LDA predicts that TiVW2N2 (space group No. 5) has a calculated band gap of 0.00 eV.
SCAN gives CdPbSe2 (space group No. 99) a calculated band gap of 0.00 eV.
PBEsol gives SrScGa8 (space group C2/m) a calculated band gap of 0.00 eV.
PBEsol gives BaCuGaP2 (space group No. 119) (under uniaxial strain of +1% in the [100] direction) a calculated band gap of 0.00 eV.
HSE06@PBE predicts that Ge2SiN4 (space group Pm) (+2% biaxial strain in the (001) plane) has a calculated band gap of 4.08 eV.
PBE predicts that LaFe3Si2 (space group P6/mmm) (spins alternating (0001) planes) has a calculated band gap of 0.00 eV.
PW91 gives GeSc2Se2Te2 (space group No. 44) (external pressure of 2 GPa) (remark: doubtful: the gap is so narrow that the bands may be crossed or inverted) a calculated band gap of 0.09 eV.
PBE gives Mo12Pt2AgAl (space group No. 10) ((010) plane strained biaxially by -3%, remaining dimensions unchanged) a calculated band gap of 0.00 eV.
HSE06@PBE predicts that GaAl5N6 (space group No. 146) has a calculated band gap of 4.92 eV.
GW (G₀W₀@PBE) gives GeSiS4 (space group No. 82) (under uniaxial strain of +3.6% in the [110] direction) a calculated band gap of 3.94 eV.
PBEsol predicts that RbAgO (space group No. 139) ((100) biaxial strain, ε = -1%) has a calculated band gap of 1.48 eV.
PBEsol predicts that Ca2AgSn (space group Amm2) (+2.4% biaxial strain in the (100) plane) has a calculated band gap of 0.00 eV.
Measurements on HfTiO4 (orthorhombic, Pbcn) find an optical gap of 3.42 eV (nanostructure, nanocrystalline sputtered film, allowed indirect transition, optical transmission). GW (G₀W₀@PBE) predicts that HfTiO4 (space group No. 119) ((001) biaxial strain, ε = -2.4%) has a calculated band gap of 4.25 eV.
PBE0@PBE gives Hf2GeSiO8 (space group No. 82) (external pressure of 3 GPa) a calculated band gap of 7.39 eV.
vdW-DF-cx gives LiPt6Pd (space group No. 123) a calculated band gap of 0.00 eV.
Experimentally, unstrained BN (h-BN, P63/mmc) has a band gap of 6.1 eV. GW (G₀W₀@PBE) predicts that h-BN (space group P63/mmc) (-0.8% uniaxial strain along [11-20]) has a calculated band gap of 5.10 eV.
HSE06 predicts that BaPbTi2O6 (space group Pmm2) (+3% biaxial strain in the (100) plane) has a calculated band gap of 3.66 eV.
PBEsol predicts that TiMoNi2Si2 (space group Pmc21) has a calculated band gap of 0.00 eV.
Experimentally, Zn2NCl (Pna21) has a band gap of 3.21 eV. PBEsol+D3(BJ) predicts that Zn2NCl (space group No. 160) has a calculated band gap of 0.00 eV.
HSE06@PBE gives Na2Zn3Te4 (space group No. 215) ((111) biaxial strain, ε = -0.5%) a calculated band gap of 1.89 eV.
PBEsol+D4 gives KNa2AuO2 (space group No. 107) a calculated band gap of 2.00 eV.
PBEsol gives IrPt2NiSi4 (space group No. 6) ((010) biaxial strain, ε = +0.5%) a calculated band gap of 0.00 eV.
rev-vdW-DF2 gives AlB5N6 (space group Cm) a calculated band gap of 2.63 eV.
PBE gives HfTiN (space group No. 65) (under uniaxial strain of +2.4% in the [001] direction) a calculated band gap of 0.00 eV.